Computed values

DFT (PBE) run on ordered Na0.5Li0.5Cl0.5Br0.5 [R3m, No. 160], -2.25% uniaxial strain along [0001], other dimensions held finished: electron effective mass = 0.39 m_0
PET-OMat-S (machine-learned potential) run on MnS [R-3m, No. 166] finished: average volume per atom = 15.4 Å³ per atom [expt.: MnS (F-43m): volume = 21.95 Å³/atom (diffraction)]
SCAN run on WSiC2 [P3m1, No. 156] finished: calculated E_gap = 0.00 eV
SCAN run on rock-salt InN [Fm-3m] finished: average volume per atom = 12.6 Å³ per atom [expt.: InN (P63mc): volume = 15.39 Å³/atom (diffraction)]
PET-OMat-S (machine-learned potential) run on hexagonal Y2O3 [P-3m1, No. 164] finished: average volume per atom = 13.7 Å³ per atom [expt.: Y2O3 (Ia-3): volume = 14.91 Å³/atom (diffraction)]
LAK run on B19 TiAu [Pmma, No. 51] finished: electronic density of states near the Fermi level (within about 0.2 eV) = 0.712 states/eV per atom, avg. Fermi velocity vF = 3.691 10⁵ m/s, DOS spin polarization near EF = 7.00 %, largest local magnetic moment (spin contribution) = 0.938 Bohr magnetons [expt.: ordered moment = 0.15 μB (orthorhombic Pmma, for Ti, neutron diffraction)]
DFT (PBEsol) run on Ge7SeTe6 [R3, No. 146], -2.4% biaxial strain in the (0001) plane finished: average volume per atom = 24.9 Å³ per atom
GFN1-xTB (tight binding) run on B6N5P [R32], at 2 GPa finished: average volume per atom = 9.5 Å³ per atom
DFT (r2SCAN) run on YScInN3 [C2/m, No. 12], C2/m order with 57% unlike pairs finished: density = 6.199 g cm⁻³, average nearest-neighbour interatomic distance = 2.287 Å, a = 10.39 Å, b = 4.736 Å, unit-cell parameter c = 6.671 Å, lattice parameter β (conventional cell) = 108.5 °
GLLB-SC run on K2HgO2 [I4/mmm, No. 139], -3% biaxial strain in the (110) plane finished: calculated E_gap = 4.79 eV
GFN1-xTB (tight binding) run on In2PAs [P-4m2] finished: frequency of the lowest Γ-point optical mode (negative values denote imaginary frequencies) = 20.67 1/cm
DFT (PBE) run on ordered Mg0.25Zn0.75O [P3m1, No. 156], -3% uniaxial strain along [0001] finished: calculated lowest direct band-gap energy E_dir = 1.381 eV [expt.: Mg0.25Zn0.75O (alloy, P63mc): band gap = 3.83 eV (film, optical absorption)]
PW91 run on MnFePd6 [P4/mmm, No. 123], on the lattice of MnFeNi6 finished: net magnetization = 1.00 μB per atom
MACE-MPA-0 (machine-learned potential) run on ordered Hf0.5Zr0.5GeO4 [I-4, No. 82], +2% biaxial strain in the (100) plane, other dimensions held finished: energy relative to the unstrained structure = 11.92 meV/atom, average in-plane stress (tensile positive) = 8.497 GPa
AM05 run on Na2TaNbO6 [R3], -1% biaxial strain in the (0001) plane finished: electron effective mass = 0.74 m_0
DFT (PBEsol) run on TiCoSi [P-62m, No. 189], -0.75% uniaxial strain along [0001] finished: average strain perpendicular to the loading direction = 0.251 %
DFT (PBEsol) run on InGaZnO4 [R3m, No. 160], +1% uniaxial strain along [11-20] finished: hole effective mass mh* harmonically averaged over directions = 0.956 m_0
DFT (PBEsol) run on ordered In0.5Ga0.5N [Cm, No. 8], -2.25% biaxial strain in the (010) plane finished: longest N bond length in the first coordination shell = 2.169 Å, lattice strain Δd/d0 of the (010) planes = 1.955 %
SevenNet-0 (machine-learned potential) run on rhombohedral LaFeO3 [R-3c, No. 167], at 6 GPa finished: average volume per atom = 12.1 Å³ per atom [expt.: LaFeO3 (Pnma) at ambient pressure: volume = 12.10 Å³/atom (50 K, diffraction)]
BLYP run on Tl2Ga2SeTe3 [Fmm2] finished: calculated lowest direct band-gap energy E_dir = 0.587 eV
MACE-MPA-0+D3(BJ) (machine-learned potential) run on TiPBr [P3m1, No. 156], -1.5% biaxial strain in the (0001) plane finished: energy relative to the unstrained structure = 2.790 meV/atom, average in-plane stress (tensile positive) = -1.369 GPa
HSE06@PBE run on InGa2Al3N6 [Cm, No. 8], at 16 GPa finished: calculated E_gap = 3.64 eV
DFT (r2SCAN) run on LaZn2 [Imma], +1.6% biaxial strain in the (001) plane finished: electronic density of states near the Fermi level (within about 0.2 eV) = 0.764 states/eV per atom, energy relative to the unstrained structure = 2.778 meV/atom, average in-plane stress (tensile positive) = 1.268 GPa
DFT (LDA) run on MoP [P63/mmc, No. 194], +3% biaxial strain in the (0001) plane, other dimensions held (remark: without LO-TO splitting) finished: highest Γ-point phonon frequency = 433 1/cm [expt.: unstrained MoP (P-6m2): highest zone-centre phonon = 409 cm⁻¹ (single crystal, Raman at room temperature)]
DFT (PBE) run on Rb7CrP4 [Pmn21, No. 31] finished: net magnetization = 0.08 μB per atom
DFT (LDA) run on gray selenium (Se), +1% uniaxial strain along [0001] finished: calculated lowest direct band-gap energy E_dir = 0.267 eV [expt.: unstrained Se (P3221): smallest direct gap = 1.95 eV (at an unstated temperature)]
DFT (PBE) run on RbOs2Se6 [Fd-3m, No. 227] finished: electronic density of states near the Fermi level (within about 0.4 eV) = 1.007 states/eV per atom
PBE+U run on Gd2AlGe6 [C2/m] finished: net magnetization = 0.00 μB per atom
HSEsol run on ordered Sc0.5In0.5N [P4/mmm, No. 123], -3% uniaxial strain along [110] finished: calculated lowest direct band-gap energy E_dir = 2.155 eV
DFT (PBEsol) run on ScInGa2O6 [R3, No. 146] finished: a = 5.192 Å, unit-cell parameter c = 14.04 Å, density = 6.008 g cm⁻³, average nearest-neighbour interatomic distance = 1.977 Å, smallest first-neighbour distance of gallium = 1.948 Å, longest Ga bond length in the first coordination shell = 2.074 Å
PBE+U run on Ba3Cr2TeO9 [P63mc, No. 186] finished: net magnetization = 0.00 μB per atom
PET-OMAD-S (machine-learned potential) run on AlGa2P2As [Imm2, No. 44] (remark: without LO-TO splitting) finished: highest Γ-point phonon frequency = 419 1/cm